r²SCAN run on EuBe2Ge2 (space group I4/mmm) finished: volume per atom = 16.4 A^3/atom
r²SCAN run on CaMgZrO4 (space group Pmc21) finished: volume per atom = 11.7 A^3/atom
r²SCAN+rVV10 run on Cs6Fe4O9 (space group C2) finished: formation energy per atom = -1.74 eV per atom
HSEsol run on Ba3SiTeS4 (space group Pnma) finished: volume per atom = 30.3 A^3/atom
r²SCAN+U run on RbMn2F6 (space group R-3m) finished: largest atom-resolved magnetic moment = 4.01 Bohr magnetons, J_s = 0.72 T, absolute spin polarisation at the Fermi level = 100 %, energy gain of the FM state over the most stable alternative spin configuration = 24 meV per magnetic atom
vdW-DF-cx run on SnSe (space group Cmc21) finished: mass per unit volume = 6.29 g/cm^3, formation energy with respect to competing phases = 5 meV per atom [lab value: SnSe (Pnma): density = 6.179 g/cm³ (273 K)]
r²SCAN+U run on NaNiFeF7 (space group C2/c) finished: largest atom-resolved magnetic moment = 4.06 Bohr magnetons, J_s = 0.00 T, energy gain of the FM state over the most stable alternative spin configuration = -41 meV per magnetic atom
GGA-PBEsol run on LiH6AsO6 (space group R3), compare: mixture finished: V_PBEsol = 7.25 A^3/atom, E_f (PBEsol) = -1.274 eV per atom
GGA-PBE run on pyrite-type IrTe2 finished: mass per unit volume = 10.62 g/cm^3, formation energy with respect to competing phases = 76 meV per atom, cohesion energy = 4.26 eV per atom, DOS at the Fermi level = 0.84 per eV per atom [lab value: IrTe2 (P-3m1): density = 10.3 g/cm³ (X-ray density)]
r²SCAN+U run on TbMnWO6 (space group P21) finished: formation energy per atom = -2.69 eV per atom
r²SCAN+rVV10 run on MnTe (space group I4/mmm) finished: net magnetization = 0.49 μ_B/atom
r²SCAN+U run on hematophanite-type Pb4Fe3O8Br finished: net magnetization = 0.00 μ_B/atom
r²SCAN+rVV10 run on Tl2AgVS4 (space group Fddd) finished: formation energy per atom = -0.65 eV per atom
r²SCAN+rVV10 run on NaGdBr3Cl (space group P-1) (remark: the magnetic order is undecided) finished: largest atom-resolved magnetic moment = 6.97 Bohr magnetons, J_s = 0.49 T, energy gain of the FM state over the most stable alternative spin configuration = 0.0 meV per magnetic atom
GGA-PBE run on CaPt2Al (space group R-3m) finished: calculated energy gap = 0.00 eV
r²SCAN run on Sr2GaOsO6 (space group Cmmm) finished: calculated minimum direct band gap = 1.29 eV
GGA-PBE run on Ba3Co2H12 (space group P-3m1) finished: volume per atom = 12.6 A^3/atom
r²SCAN run on Mg3CdS4 (space group Cmmm) finished: r2SCAN high-frequency relative permittivity = 5.48
r²SCAN run on Hf5Ge3 (space group P63/mcm) finished: net magnetization = 0.00 μ_B/atom
G0W0@r²SCAN run on Cs2SnI2Br4 (space group I4/mmm), gap: G0W0, wavelength: 450, thickness: 500 finished: calculated E_g (G0W0, target gap for shifting the spectrum) = 2.59 eV [lab value: Cs2SnI2Br4 (alloy, Fm-3m): optical gap = 1.63 eV (film, UV-vis-NIR absorption edge)]
r²SCAN run on NiPtAs (space group P-62m) finished: formation energy per atom = -0.14 eV per atom
r²SCAN+rVV10 run on BiSb2O4Cl (space group P4/mmm) finished: bulk elastic modulus = 85 GPa
r²SCAN+rVV10 run on NiOsTaTe2 (space group P21) finished: formation energy per atom = -0.28 eV per atom
HSE06 run on NaCaScO3 (space group C2/m) finished: calculated energy gap = 5.54 eV
r²SCAN run on LiEuBeF5 (space group P3) finished: calculated energy gap = 2.04 eV
r²SCAN run on Co3Be2Ge (space group P-3m1) finished: net magnetization = 0.00 μ_B/atom
r²SCAN run on RuP3 (space group P-1), temperature: 900, doping: 20 finished: n-type Fermi surface complexity factor N_v*K* at 10²⁰ cm⁻³ and 900 K = 1.3, n-type PF_best/PF_worst at 900 K and the optimal doping for the best axis = 4.6, Fermi surface complexity factor at 900 K for a hole concentration of 10²⁰ cm⁻³ = 0.9, ratio of the maximum p-type power factor along the best axis to the worst-axis power factor at the same carrier concentration and 900 K = 2.4
HSEsol run on Cu2BH3S4 (space group P1) finished: volume per atom = 13.1 A^3/atom
r²SCAN run on Na5Al4F17 (space group Imm2) finished: volume per atom = 12.0 A^3/atom
r²SCAN run on LiRhIrGa4 (space group P4/mmm) finished: shear modulus μ = 37.4 GPa, Young's modulus of elasticity = 103 GPa
r²SCAN+rVV10 run on CoWCl7 (space group P4_2/mmc) finished: maximal altermagnetic spin-splitting energy = 0.44 eV, average altermagnetic spin splitting = 0.063 eV, stabilization energy of the best altermagnetic state over the best non-altermagnetic state = 4.0 meV per magnetic atom
HSE06 run on MoF3 (space group Pnma) finished: volume per atom = 15.4 A^3/atom [lab value: MoF3 (Pm-3m): volume = 14.81 Å³/atom (diffraction)]